Formula  Symmetry  System  Theory  Result  observed
LiIrAl₂  Fm3̄m, cubic  -  r²SCAN+rVV10  formation energy -0.76 eV per atom  -
RuIrSb₂Te₂  P2₁/c, monoclinic  -  DFT-r2SCAN  shear modulus 79 GPa; Young's modulus 193 GPa  -
magnesium molybdate (MgMoO₄)  P1̄, triclinic  -  DFT-r2SCAN  density 4.68 g/cm³; cohesive energy 5.60 eV/atom  -
PtZn₃  P6₃/mmc, hexagonal  (101̄1) surface  DFT-r2SCAN  surface energy 1.11 J/m²  -
BaZn₃(NH₂)₃ClF₄  P1, triclinic  -  DFT-r2SCAN  shear modulus 9 GPa; Young's modulus 25 GPa  -
La₂HfN₃  C2/m, monoclinic  -  DFT-r2SCAN  bulk modulus 167 GPa  -
Sr10GaGe5  I422  (112) surface  DFT-r2SCAN  work function 2.34 eV  -
Na2NbSbO6  P21/c  -  DFT-r2SCAN  net magnetic moment 0.00 μB per atom  -
RhAu₂Al₂  I4/mmm, tetragonal  -  DFT-r2SCAN  bulk modulus 170 GPa  -
monoclinic barium carbonate  -  -  DFT-r2SCAN  volume 15.7 Å³ per atom  BaCO3 (Pnma): volume = 15.19 Å³/atom (diffraction)
Fe₃CrV₄O₁₆  C2, monoclinic  -  r²SCAN+U  density 3.90 g/cm³; energy above competing phases 13 meV/atom  -
ZnGe₂Te  P3̄m1, trigonal  -  DFT-r2SCAN  density 5.38 g/cm³; cohesive energy 2.92 eV/atom; states at Fermi level 0.50 per eV per atom  -
Sc₂InGa₂  P4/mbm, tetragonal  -  DFT-r2SCAN  volume 19.8 Å³ per atom  -
titanium(IV) oxide (TiO₂)  C2/m, monoclinic  -  DFT-HSE06  calculated least direct gap 3.93 eV; density 4.06 g/cm³; energy above competing phases 57 meV/atom  TiO2 (anatase, I41/amd): smallest direct gap = 3.5 eV; TiO2 (tetragonal): density = 4.27 g/cm³
TaNb₂O₇F  Pmmn, orthorhombic  -  DFT-r2SCAN  shear modulus 58 GPa; Young's modulus 153 GPa  -
Co₄SnS₈  F4̄3m, cubic  substitutional indium on the tin site (In_{Sn})  r²SCAN, against HSE06's band edges  defect's donor level, below the conduction-band bottom 1.01 eV  -